{"formula": "NbMoRh6", "sg": "#187", "xc": "WC", "remark": "doubtful: it includes the strain energy of another functional's geometry", "E_f [eV per atom]": -0.41}
{"formula": "PbZrO3", "sg": "P4mm", "xc": "LAK", "remark": "doubtful: it includes the strain energy of another functional's geometry", "E_f [eV per atom]": -2.84}
{"formula": "Ga5N2P2As", "sg": "#119", "xc": "MACE-MPA-0 (machine-learned potential)", "E_f [eV per atom]": -0.23}
{"formula": "BiFeO3", "sg": "#161", "case": "FM", "xc": "r²SCAN", "remark": "doubtful: it includes the strain energy of another functional's geometry", "E_f [eV per atom]": -1.39}
{"formula": "Sn4GeSi3", "sg": "Pmm2", "xc": "GGA-PBE", "E_f [eV per atom]": 0.15}
{"formula": "MgZnSSe", "sg": "#160", "xc": "GGA-PBEsol", "E_f [eV per atom]": -1.03}
{"formula": "Ho4CoGa12", "sg": "Im-3m", "xc": "GGA-PBE", "E_f [eV per atom]": -0.55}
{"formula": "Ge3Si", "sg": "Cm", "xc": "r²SCAN+rVV10", "remark": "doubtful: it includes the strain energy of another functional's geometry", "E_f [eV per atom]": 0.04}
{"formula": "TaTi3N4", "sg": "#25", "xc": "GGA-PBEsol", "E_f [eV per atom]": -1.54}
{"formula": "HfTiO4", "sg": "Pc", "measured": "HfTiO4 (orthorhombic alpha-PbO2 type, disordered, Pbcn): formation enthalpy -2034 kJ/mol (powder, 298 K, oxide-melt solution calorimetry with tabulated oxide enthalpies)", "xc": "GGA-PBEsol", "E_f [eV per atom]": -3.40}
{"formula": "YAuOTe", "sg": "#156", "xc": "MACE-MPA-0 (machine-learned potential)", "E_f [eV per atom]": -1.40}
{"formula": "GaAlPSb", "sg": "#119", "xc": "PET-OMAD-S (machine-learned potential)", "E_f [eV per atom]": -0.24}
{"formula": "Li3SbO4", "sg": "#215", "xc": "GGA-PBE", "E_f [eV per atom]": -1.46}
{"formula": "K2SeOF4", "sg": "#63", "xc": "SCAN", "remark": "doubtful: it includes the strain energy of another functional's geometry", "E_f [eV per atom]": -2.33}
{"formula": "Al2Zr2O7", "sg": "C2/m", "xc": "MACE-MPA-0 (machine-learned potential)", "E_f [eV per atom]": -3.17}
{"formula": "Tl4PbI6", "sg": "#55", "xc": "GGA-PBE", "remark": "doubtful: it includes the strain energy of another functional's geometry", "E_f [eV per atom]": -0.74}
{"formula": "Al2GeSiO7", "sg": "#8", "xc": "r²SCAN+D3(BJ)-ATM", "remark": "doubtful: it includes the strain energy of another functional's geometry", "E_f [eV per atom]": -2.80}
{"formula": "GaB3SbN3", "sg": "#160", "xc": "PET-OMat-S (machine-learned potential)", "E_f [eV per atom]": -0.43}
{"formula": "Ti2HF", "sg": "#115", "xc": "GGA-PBE", "E_f [eV per atom]": -1.09}
{"formula": "RuFe5Pt2", "sg": "#65", "xc": "GGA-PBE", "E_f [eV per atom]": -0.01}
{"formula": "NiCo2Si6", "sg": "#71", "xc": "GGA-PBE", "E_f [eV per atom]": -0.39}
{"formula": "CoNi2Fe2", "sg": "R3m", "xc": "GGA-PBEsol", "E_f [eV per atom]": 0.03}
{"formula": "CsKPdBr4", "sg": "#47", "xc": "GGA-PBE", "E_f [eV per atom]": -1.29}
{"formula": "CdHgBe2Te4", "sg": "#156", "xc": "PET-OMat-S (machine-learned potential)", "E_f [eV per atom]": -0.25}